| formula | space group | case | functional | remark | result | expt. |
|---|---|---|---|---|---|---|
| Sb$_{2}$Se$_{2}$SnTe$_{2}$ | R3m | freestanding sheet, layer number N = 1 | PBEsol+D3(BJ) | doubtful: it includes the strain energy of another functional's geometry | energy of formation -0.15 eV/atom | - |
| Bi$_{3}$SbTe$_{6}$ | Pm | freestanding sheet, layer number N = 1 | PBEsol+D3(BJ) | - | computed band gap 0.86 eV | - |
| AsCaO$_{6}$Sb | P312 | neutral interstitial Cu, 27-atom host supercell, chemical potentials taken from the elemental phases | PBEsol | - | defect formation energy 2.94 eV | - |
| N$_{2}$ScTi | Pmmn | - | SCAN | - | density of states within about 0.4 eV of the Fermi level 0.293 states/eV per atom | - |
| Cr$_{3}$Si | Pm$\bar{3}$n | substitutional As impurity at the Si site, with 25% arsenic | PBE | - | density of states within about 0.4 eV of the Fermi level 0.749 states/eV per atom | - |
| GeIn$_{2}$Te$_{4}$ | R$\bar{3}$m | freestanding sheet, layer number N = 1 | optB88-vdW | - | work function 5.25 eV | - |
| CrNaSe$_{2}$(11$\bar{2}$0) slab | R$\bar{3}$m | slab thickness = 3.7 Å | r2SCAN | - | mean distance to the nearest neighbour 2.530 Å; distance between the film's outermost nuclei 2.096 Å; shortest distance between two atoms 2.408 Å | - |
| Co$_{2}$Cu(100) slab | C2/m | slab thickness = 9.0 Å | PBE | - | work function 4.48 eV | - |
| Co$_{2}$NiSi$_{6}$(110) slab | Immm | slab thickness = 6.1 Å | LDA | - | work function 5.21 eV | - |
| As$_{2}$Ni$_{4}$Zr(001) slab | P4$_{2}$/mnm | slab thickness = 7.4 Å | r2SCAN | - | computed band gap 0.00 eV | - |
| La3Al11 | C2/m | Sc substituting for La (site 2 of 2), 1 in 6 | PBE | - | density of states within about 0.4 eV of the Fermi level 0.349 states/eV per atom | - |
| GeSi$_{4}$Sn | Imm2 | - | PBE | - | hole mass (harmonic mean over directions) 0.144 m_e; shear modulus (Hill average) 49.53 GPa; Young's modulus (Hill average) 120.3 GPa; Poisson's ratio (Hill average) 0.214; Vickers hardness (empirical estimate) 7.480 GPa | - |
| Co3Zn2 | P3m1 | - | PET-OMat-S (machine-learned potential) | - | energy of formation 0.03 eV/atom | - |
| AlNaSi | P4/nmm | substitutional Fe impurity at the Al site, doped at 1 in 8, biaxially strained by +0.75% in the (001) plane | PBEsol | - | lattice constant a 4.133 Å; lattice constant c 7.239 Å; mean distance from the doped site to its 4 nearest neighbours 2.436 Å; change in volume per atom -0.454 % | - |
| Bi$_{2}$SSb$_{2}$Se$_{5}$ | C2/m | - | PET-MAD-S 1.6+D3(BJ) (machine-learned potential) | - | energy of formation -0.38 eV/atom | - |
| Ag$_{2}$Cd(001) slab | Immm | slab thickness = 18.0 Å | optB88-vdW | doubtful: it includes the strain energy of another functional's geometry | surface energy 1.05 J/m2 | - |
| Ir$_{2}$O$_{8}$RuTi | Pmmm | neutral antisite Ru on the Ir sublattice (site 1 of 2), simulation box of 24 atoms | PBE | - | mean outward shift of the defect site's first shell of neighbours -0.008 Å; largest shift of a host atom 0.009 Å | - |
| BiSbSeTe$_{2}$ | Pm | freestanding sheet, layer number N = 1 | HSE06@PBE | doubtful | ionization energy 5.12 eV | - |
| ferroelectric LiNbO$_{3}$(11$\bar{2}$0) slab | R3c | slab thickness = 5.1 Å | LDA | - | computed band gap 3.56 eV | bulk LiNbO3 (R3c): optical gap 3.8 eV (single crystal, onset of fundamental absorption, approximate) |
| AgTlTe | Pnma | (010) surface, 7.4 Å film | PBE | - | mean distance to the nearest neighbour 2.934 Å; distance between the film's outermost nuclei 5.193 Å; shortest distance between two atoms 2.765 Å | - |
| chernovite (AsO$_{4}$Y) | - | neutral native Y interstitial, simulation box of 36 atoms | LDA | doubtful | net spin moment of the cell 0.000 μB; largest spin moment on one atom 0.000 μB | - |
| MoSeTe | P-3m1 | sheet, 4 layers | HSE06@PBE | - | ionization energy 4.27 eV | - |
| MnP-type GeRh(100) slab | - | slab thickness = 8.6 Å | PBE | - | surface energy 1.89 J/m2 | - |
| MoS$_{2}$Se$_{2}$W | Cm | - | LDA | - | computed smallest direct gap 1.272 eV | MoS2Se2W (alloy, P63/mmc): optical gap 1.74 eV (nanostructure, UV-Vis absorbance) |